Calculated properties

With HSE06, we obtain for MgZnC$_2$N$_4$ (P2/m, no. 10) an atomic volume of 10.8 Å^3/atom. Calculations on Y$_3$ScIn$_4$ (P4/mmm, no. 123) with r2SCAN+rVV10 yield an atomic volume of 25.1 Å^3/atom. With PBEsol, we obtain for BaSrSO (I-4m2) an atomic volume of 24.3 Å^3/atom. With r2SCAN, we obtain for RuCoPbO$_6$ (P312, no. 149) an atomic volume of 12.0 Å^3/atom. With PET-OMat-S (machine-learned potential), we obtain for Zr$_5$Pt (Cmmm, no. 65) an atomic volume of 21.4 Å^3/atom. Calculations on Sr2Ca2Bi2S (I4/mmm) with PBEsol yield an atomic volume of 32.9 Å^3/atom. Calculations on Ta3Au2 (I4/mmm) with PBEsol (remark: doubtful: it relaxed to a cell whose proportions differ from the given one's by over 8%) yield an atomic volume of 17.2 Å^3/atom. Calculations on Ti3B3N (Cmcm) with PET-MAD-S 1.6 (machine-learned potential) yield an atomic volume of 9.4 Å^3/atom. Calculations on RbNaCuAs (P2$_1$/m, no. 11) with HSE06 yield an atomic volume of 28.6 Å^3/atom. With PBEsol, we obtain for AgAuIn$_2$Te$_8$ (P$\bar{1}$, no. 2) an atomic volume of 27.8 Å^3/atom. Calculations on Ta3Ir5 (Pbam) with PBEsol yield an atomic volume of 15.2 Å^3/atom. With PET-OMat-S (machine-learned potential), we obtain for SrY$_4$Se$_5$ (C2/m, no. 12) an atomic volume of 25.2 Å^3/atom. With HSE06, we obtain for TaPt$_2$Al$_5$ (Fmmm, no. 69) an atomic volume of 15.3 Å^3/atom. Calculations on orthorhombic zinc germanium dinitride (Pna2$_1$, no. 33) with PBEsol yield an atomic volume of 11.3 Å^3/atom. Experimentally, ZnGeN2 (Pna21) has a volume of 11.40 Å³/atom (diffraction). With PET-OMAD-S (machine-learned potential), we obtain for CsPbI3 (Cmcm) an atomic volume of 44.1 Å^3/atom. In experiments on CsPbI3 (Pnma), the volume is 44.39 Å³/atom (293 K, diffraction). With PET-OMat-S (machine-learned potential), we obtain for AgAu$_3$Sb$_4$Te$_4$ (Cm, no. 8) (remark: doubtful: it relaxed to a cell whose proportions differ from the given one's by over 8%) an atomic volume of 29.0 Å^3/atom.